When the (10-10) facet of wurtzite beryllium monoxide [P6_3mc] (film 14.0 angstroms in thickness) is calculated with HSE06@PBE, the EA is 1.1 eV. In the lab, BeO (P63mc) shows an electron affinity of 1.5 eV. We ran AM05 on B2 MoTa (remark: doubtful) and found that its DOS near EF (about ±0.4 eV) is 0.659 states/eV per atom. When the (10-11) facet of lonsdaleite (carbon) (slab thickness 4.8 Å, H-passivated) is calculated with PBE+D3 (remark: doubtful: it includes the strain energy of another functional's geometry), the surface energy γ relative to the bulk crystal and gas-phase H2 is -0.894 J/m^2. We ran PBE+U on a substitutional chlorine impurity at the sulfur site (Cl_S) (next to 3 Ti) in TiCuNa2S4 [P-6m2] (6.25% Cl doping) and found that its DOS near EF (about ±0.4 eV) is 0.496 states/eV per atom. We ran DFT-PBE on the (11-20) facet of Cd2BaSb2 [P-3m1] (film 9.7 angstroms in thickness) and found that its EA is 3.1 eV. We ran DFT-PBE on the (001) facet of rock salt titanium(IV) carbide (film 8.6 angstroms in thickness) and found that its electron work function is 4.4 eV. As measured, the (001) surface of TiC (Fm-3m) has a work function of 3.8 eV ((001) face, experiment quoted from Oshima et al.). We ran HSE06@PBE on a neutral yttrium-on-tantalum antisite (Y_Ta) (site 2 of 2) in Ta2YLaO8 [C2] (cell size N_atoms = 24) and found that its computed largest spacing between adjacent energy levels near the Fermi level is 4.095 eV, its computed occupied-unoccupied gap is 1.615 eV, its net spin magnetic moment per cell is 2 Bohr magnetons and its maximum local spin moment is 0.296 Bohr magnetons. When the (001) facet of B1 niobium(IV) carbide (film 6.7 angstroms in thickness) is calculated with DFT-PBEsol, the DOS near EF (about ±0.2 eV) is 0.395 states/eV per atom. We ran DFT-PBE on the (111) facet of Ag (metallic silver) (film 21.5 angstroms in thickness) (remark: doubtful: the differences between the cells may be largely numerical noise or rounding) and found that its DOS near EF (about ±0.2 eV) is 0.292 states/eV per atom. When the (11-20) surface of InAlAsSb [R3m] (8.7 Å film) is calculated with PW91, the EA is 3.8 eV. We ran PET-OMAD-S (machine-learned potential) on HgSb4 [P21/c] and found that its heat of formation is 0.1 eV/atom. We ran PW91 on the (100) facet of Sn4CuAu3 [C2/m] (film 5.4 angstroms in thickness) and found that its electron work function is 4.1 eV. When a substitutional silicon impurity at the arsenic site (Si_As) in Tl3AsS3 [R3m] (site fraction 1/4) is calculated with optB86b-vdW (remark: doubtful: it includes the strain energy of another functional's geometry), the energy of substitution is -0.2 eV. We ran PET-OMAD-S (machine-learned potential) on PtSeTe [P3m1] and found that its heat of formation is -0.4 eV/atom. We ran DFT-PBE on TiO2 (titanium(IV) oxide) [Cmmm] (biaxially strained by +3% in the (110) plane) and found that its computed largest spacing between adjacent energy levels near the Fermi level is 1.769 eV and its computed occupied-unoccupied gap is 1.769 eV. In experiments on TiO2 (TiO2(B)), the band gap is 3.0 eV (n-type). When a neutral native silicon interstitial (Si_i) in RuLaSi [P4/nmm] (relative to the pure elements, supercell of 24 atoms) is calculated with PET-MAD-S 1.6 (machine-learned potential), the defect formation energy is 1.3 eV. When the (11-20) facet of GeSi4C [P3m1] (film 7.2 angstroms in thickness) is calculated with DFT-PBEsol, the electron work function is 4.8 eV. When BaCdO2 [P4/mmm] is calculated with PBE+D3(BJ), the bulk elastic modulus is 84 GPa. We ran DFT-r2SCAN on a substitutional indium impurity at the tin site (In_Sn) (site 1 of 3) in Bi2Sn6AuNi [C2] (16.7% In doping) and found that its DOS near EF (about ±0.4 eV) is 0.435 states/eV per atom. We ran PBEsol0 on NbScBa2O6 [P4/mmm] and found that its computed band gap is 2.5 eV. When a sheet of Hf2S3Se [Cm] (1 layer) is calculated with rVV10, the computed Eg (direct) is 1.017 eV. When Ta3Sb [Pm-3n] is calculated with DFT-r2SCAN, the density is 15.04 g/cm3, the mean nearest-neighbor separation is 2.715 Å, the lattice parameter a is 5.275 Å and the mean interatomic distance between tantalum and its 14 nearest neighbouring atoms is 3.065 Å. Experiment gives it a = 5.259 Å (A15). We ran DFT-PBE on the (11-20) facet of CuCo [P-6m2] (film 5.0 angstroms in thickness) and found that its DOS near EF (about ±0.2 eV) is 1.091 states/eV per atom, its electron spin polarization in an energy window around EF is -62.69 % and its maximum local spin moment is 1.884 Bohr magnetons. We ran PBE+D3(BJ) on a 2D form of Pt3S2Se4 [C2/m] (2-layer slab) and found that its mean nearest-neighbor separation is 2.458 Å, its thickness d from the bottommost to the topmost atom is 7.604 Å and its mean interlayer distance is 4.930 Å.